Computed values

| crystal | space group | case | theory | remark | result | lab value |
|---|---|---|---|---|---|---|
| GeS2 | P3121, #152 | - | LDA | - | cell volume per atom 21.7 Å³/atom | GeS2 (I-42d): volume = 22.88 Å³/atom (diffraction) |
| VCo | Pm-3m | +1.5% uniaxial strain along [111] | r²SCAN+SOC | - | density of electronic states g(E) within roughly 0.2 eV on either side of the Fermi level 0.533 states/eV per atom; maximum spin magnetic moment on a single atom 1.479 μB; largest absolute orbital contribution to an atom's magnetic moment 0.039 μB | - |
| Bi3Pd8Sr4Sb | Fmm2, #42 | (010) biaxial strain, ε = -3% | PBEsol | - | cell volume per atom 22.9 Å³/atom | - |
| AlMo4Ti | C2/m, #12 | -0.75% [001] uniaxial strain | r2SCAN | - | first-shell Mo bond distance (max.) 3.278 Å; mean transverse normal strain 0.213 % | - |
| AlGaIr4Mn2 | P4/mmm, #123 | - | PBEsol | - | cell volume per atom 13.5 Å³/atom | - |
| Y2C electride | R-3m | +1.12% shear strain between [11-20] and [0001] | r2SCAN | - | computed VBM–CBM gap 0.00 eV | unstrained Y2C (R-3m): band gap = 0 eV (metallic, no gap) |
| IrW3 | Pm-3n, #223 | - | MACE-MPA-0 (machine-learned potential) | - | G_Hill 115.8 GPa; Hill-averaged Young's modulus 316.9 GPa; C11 610.0 GPa; C12 297.4 GPa; C44 94.56 GPa; Poisson's ratio νH in the Hill approximation 0.368 | - |
| Mn4W | I4/m, #87 | - | MACE-MPA-0 (machine-learned potential) | doubtful: it relaxed to a cell whose proportions differ from the given one's by over 8% | bulk modulus K 137 GPa | - |
| Hf5Os4Co | P4/mmm | -3% biaxial strain in the (001) plane | r2SCAN | doubtful | spin polarisation near the Fermi level 35.91 % | - |
| Mg3Gd2Co2 | C2/m | - | MACE-MPA-0 (machine-learned potential) | - | bulk modulus K 52 GPa | - |
| Pb2IrO4 | I4/mmm | - | M06-SX | - | computed VBM–CBM gap 0.00 eV | - |
| purple gold (Al2Au) | - | +2% biaxial strain parallel to (111), zero out-of-plane strain | PBEsol | - | density of electronic states g(E) within roughly 0.2 eV on either side of the Fermi level 0.312 states/eV per atom; average vF 10.74 10⁵ m/s; E(ε) − E(0) 10.78 meV per atom; mean in-plane stress (negative in compression) 4.700 GPa | - |
| GaInNi2Fe4 | P-4m2, #115 | - | MACE-MPA-0 (machine-learned potential) | without LO-TO splitting | top zone-centre optical mode 252 cm⁻¹ | - |
| Fe7Pd3 | C2/m, #12 | - | r2SCAN | - | net magnetic moment μ 2.18 μB per atom | - |
| Ga2Bi2Te3S3 | Pm, #6 | - | r²SCAN+rVV10 | - | cell volume per atom 26.9 Å³/atom | - |
| ZnCd3SeTe3 | P3m1, #156 | - | PET-OMat-S (machine-learned potential) | - | G_Hill 15.13 GPa; Hill-averaged Young's modulus 40.08 GPa; C11 58.37 GPa; C12 30.22 GPa; C13 23.65 GPa; C33 70.72 GPa | - |